Computed values

- ordered Ga<sub>0.5</sub>Al<sub>0.5</sub>Sb (space group Cm): PET-OMAD-S (machine-learned potential) bulk modulus 48 GPa
- LaCuAl<sub>3</sub> (space group I4mm), (100)-oriented surface, 4.3 Å slab: PBEsol density of states within about 0.2 eV of the Fermi level 0.706 states/eV per atom
- Ge3C (space group P3m1), neutral Ge-on-C antisite (site 1 of 2), 32-atom cell: LDA density of states within about 0.4 eV of the Fermi level 0.136 states/eV per atom
- sodium hexafluorophosphate (space group Fm-3m), (001)-oriented surface, 11.7 Å slab: PBE electron affinity 2.19 eV
- ordered NbAs<sub>0.25</sub>P<sub>0.75</sub> (space group Cm), point defect Ge<sub>P</sub> (site 2 of 3), +1% (001) epitaxial strain ({101} in tetragonal indexing), dopant fraction 1/9: r2SCAN (remark: doubtful) density of states within about 0.4 eV of the Fermi level 0.287 states/eV per atom
- ordered RbAuI<sub>0.5</sub>Br<sub>2.5</sub> (space group P1): HSEsol (remark: doubtful: it includes the strain energy of another functional's geometry) energy of mixing from RbAuI3 and RbAuBr3 in the C2/m structure -0.597 meV/atom
- ordered In<sub>0.5</sub>Al<sub>0.5</sub>N (space group P3m1), (11-20)-oriented surface, 5.0 Å slab: HSE06@PBE calculated band gap 1.68 eV; vs experiment: In0.5Al0.5N (alloy, wurtzite, P63mc): optical gap = 2.56 eV (film, sputtered on sapphire, degenerate n-type 10^20-10^21 cm-3, Burstein-Moss shifted)
- BiSbSe<sub>3</sub> (space group Pnma), (100)-oriented surface, 17.4 Å slab: HSE06@PBE ionization energy 5.52 eV
- wurtzite indium nitride (space group P6<sub>3</sub>mc), point defect Cd<sub>In</sub>, 25% Cd-doped: PBEsol lattice constant a 3.532 Å, lattice constant c 5.789 Å, mean distance from the doped site to its 4 nearest neighbours 2.203 Å, change in volume per atom 0.894 %
- ordered CoGe<sub>0.25</sub>Si<sub>0.75</sub> (space group R3), point defect N<sub>i</sub><sup>0</sup>, 32-atom simulation cell, with respect to the elemental phases: PET-OMat-S (machine-learned potential) formation energy 2.34 eV
- Sb<sub>3</sub>GaSe<sub>4</sub>Te<sub>2</sub> (space group Cm), isolated sheet, layer count 1: LDA (remark: doubtful: it includes the strain energy of another functional's geometry) formation energy -0.17 eV/atom
- ordered YSc<sub>0.5</sub>Ga<sub>0.5</sub>N<sub>2</sub> (space group Cm), (010)-oriented surface, 8.1 Å slab: rev-vdW-DF2 calculated band gap 0.59 eV
- cadmium telluride (space group P3m1), point defect Mg<sub>Cd</sub>, 1/18 substitution: PET-OMat-S (machine-learned potential) substitution energy -0.84 eV
- Rb<sub>2</sub>PdC<sub>2</sub> (space group P-3m1), (11-20)-oriented surface, 5.3 Å slab: HSE06@PBE calculated band gap 1.57 eV; vs experiment: Rb2PdC2 (P-3m1): optical gap = 2.77 eV (at the absorption edge's inflection point, at an unstated temperature, by diffuse reflectance, on a powder)
- VTiCN (space group R3m), neutral H interstitial, 28-atom cell: PBEsol largest shift of a host atom 0.193 Å
- MoVS<sub>4</sub> (space group P-6m2), point defect Sc<sub>V</sub>, 1/4 substitution: WC density of states within about 0.4 eV of the Fermi level 0.364 states/eV per atom, net spin moment of the cell 0.002 μB, largest spin moment on one atom 0.000 μB